Computed values

tetragonal chromium monoboride / r²SCAN (remark: the magnetic order is undecided) / maximum local magnetic moment 0.45 μ_B / net magnetization 0.00 T / absolute DOS spin polarization at E_F 0.00 % / energy advantage of parallel spin alignment over the best alternative arrangement -2 meV per magnetic atom
Y₂Cu₂Zn (Immm) / r2SCAN+rVV10 (remark: the magnetic order is undecided) / maximum local magnetic moment 0.07 μ_B / net magnetization 0.05 T / absolute DOS spin polarization at E_F 28 % / energy advantage of parallel spin alignment over the best alternative arrangement 2 meV per magnetic atom
TiCr₃Al₂C₂ (P3m1) / r²SCAN / maximum local magnetic moment 1.44 μ_B / net magnetization 0.00 T / absolute DOS spin polarization at E_F 0.00 % / energy advantage of parallel spin alignment over the best alternative arrangement -52 meV per magnetic atom
Fe3Co2 (I4/mmm) / r²SCAN / maximum local magnetic moment 3.07 μ_B / net magnetization 2.50 T / absolute DOS spin polarization at E_F 21 % / energy advantage of parallel spin alignment over the best alternative arrangement 181 meV per magnetic atom [measured: Fe3Co2 (Im-3m): saturation magnetisation = 2.45 T (film, electrodeposited with 3 g/L reducer additive, unannealed, under 0.8% boron, VSM)]
Fe5Ir4 (I4/mmm) / r²SCAN / maximum local magnetic moment 3.11 μ_B / net magnetization 0.00 T / absolute DOS spin polarization at E_F 0.00 % / energy advantage of parallel spin alignment over the best alternative arrangement -34 meV per magnetic atom
CeIn₃ (Pm3̄m) / r²SCAN / maximum local magnetic moment 0.96 μ_B / net magnetization 0.00 T / absolute DOS spin polarization at E_F 0.00 % / energy advantage of parallel spin alignment over the best alternative arrangement -10 meV per magnetic atom [measured: ordered moment = 0.65 μB (AuCu3 type, for Ce)]
HfMnPt₆ (P4/mmm) / r²SCAN / maximum local magnetic moment 4.19 μ_B / net magnetization 0.46 T / absolute DOS spin polarization at E_F 4 % / energy advantage of parallel spin alignment over the best alternative arrangement 11 meV per magnetic atom
MnNi₇ (Fm3̄m) / GGA-PBEsol / maximum local magnetic moment 3.04 μ_B / net magnetization 1.03 T / absolute DOS spin polarization at E_F 64 % / energy advantage of parallel spin alignment over the best alternative arrangement 28 meV per magnetic atom
Fe₂Co₂Al₇ (C2/m) / r²SCAN / maximum local magnetic moment 2.00 μ_B / net magnetization 0.40 T / absolute DOS spin polarization at E_F 22 % / energy advantage of parallel spin alignment over the best alternative arrangement 18 meV per magnetic atom
LTO La₂NiO₄ / HSE06 / maximum local magnetic moment 1.64 μ_B / net magnetization 0.00 T / energy advantage of parallel spin alignment over the best alternative arrangement -115 meV per magnetic atom [measured: ordered moment = 1.7 μB (for Ni, roughly, by neutron diffraction)]
Sn₁₁ReO₂₄ (Pmmm) / r²SCAN / maximum local magnetic moment 1.49 μ_B / net magnetization 0.00 T / energy advantage of parallel spin alignment over the best alternative arrangement -7 meV per magnetic atom
Fe₃Al₂Ge (P6₃/mmc) / r²SCAN / maximum local magnetic moment 2.31 μ_B / net magnetization 0.00 T / absolute DOS spin polarization at E_F 0.00 % / energy advantage of parallel spin alignment over the best alternative arrangement -54 meV per magnetic atom
SrLa₃₁ (Pm3̄m) / r²SCAN / maximum local magnetic moment 0.58 μ_B / net magnetization 0.00 T / absolute DOS spin polarization at E_F 0.00 % / energy advantage of parallel spin alignment over the best alternative arrangement -72.5 meV per magnetic atom
CoHF₃ (P2₁/c) / r2SCAN+U / maximum local magnetic moment 2.64 μ_B / net magnetization 0.00 T / energy advantage of parallel spin alignment over the best alternative arrangement -5 meV per magnetic atom
CuNi₂O₄ (Fd3̄m) / r²SCAN / maximum local magnetic moment 0.82 μ_B / net magnetization 0.17 T / absolute DOS spin polarization at E_F 100 %
Ti3VN4 (Pm-3m) / r²SCAN / maximum local magnetic moment 1.53 μ_B / net magnetization 0.00 T / absolute DOS spin polarization at E_F 0.00 % / energy advantage of parallel spin alignment over the best alternative arrangement -223 meV per magnetic atom
Cu₈AuGa₇O₁₆ (P1) / r²SCAN / maximum local magnetic moment 0.45 μ_B / net magnetization 0.06 T / energy advantage of parallel spin alignment over the best alternative arrangement 7 meV per magnetic atom
Fe₂Co (I4/mmm) / r²SCAN / maximum local magnetic moment 2.94 μ_B / net magnetization 2.51 T / absolute DOS spin polarization at E_F 14 % / energy advantage of parallel spin alignment over the best alternative arrangement 279 meV per magnetic atom [measured: Fe2Co (phase not stated): saturation magnetisation = 2.43 T (298 K, saturation induction, approximate composition)]
Lu₈Y₇MoO₁₈(O₂)₇ (Cm) / r²SCAN / maximum local magnetic moment 1.07 μ_B / net magnetization 0.06 T
MnIr₂ (C2/m) / r²SCAN / maximum local magnetic moment 3.62 μ_B / net magnetization 0.00 T / absolute DOS spin polarization at E_F 0.00 % / energy advantage of parallel spin alignment over the best alternative arrangement -255 meV per magnetic atom
D019 Fe₃Sn (P6₃/mmc) / r²SCAN / maximum local magnetic moment 2.78 μ_B / net magnetization 1.64 T / absolute DOS spin polarization at E_F 32 % / energy advantage of parallel spin alignment over the best alternative arrangement 49 meV per magnetic atom [measured: ordered moment = 2.27 μB (single crystal, for Fe, 2 K, SQUID saturation magnetisation per Fe), saturation magnetisation = 1.48 T (300 K)]
V₇W (R3̄m) / r²SCAN (remark: the magnetic order is undecided) / maximum local magnetic moment 0.63 μ_B / net magnetization 0.00 T / absolute DOS spin polarization at E_F 0.00 % / energy advantage of parallel spin alignment over the best alternative arrangement -4 meV per magnetic atom
pyroxmangite (manganese metasilicate) / r2SCAN+U (remark: the magnetic order is undecided) / maximum local magnetic moment 4.26 μ_B / net magnetization 0.00 T / energy advantage of parallel spin alignment over the best alternative arrangement -7 meV per magnetic atom
Ba₄Fe₄O₁₁ (P1) / r²SCAN / maximum local magnetic moment 3.68 μ_B / net magnetization 0.00 T / energy advantage of parallel spin alignment over the best alternative arrangement -163 meV per magnetic atom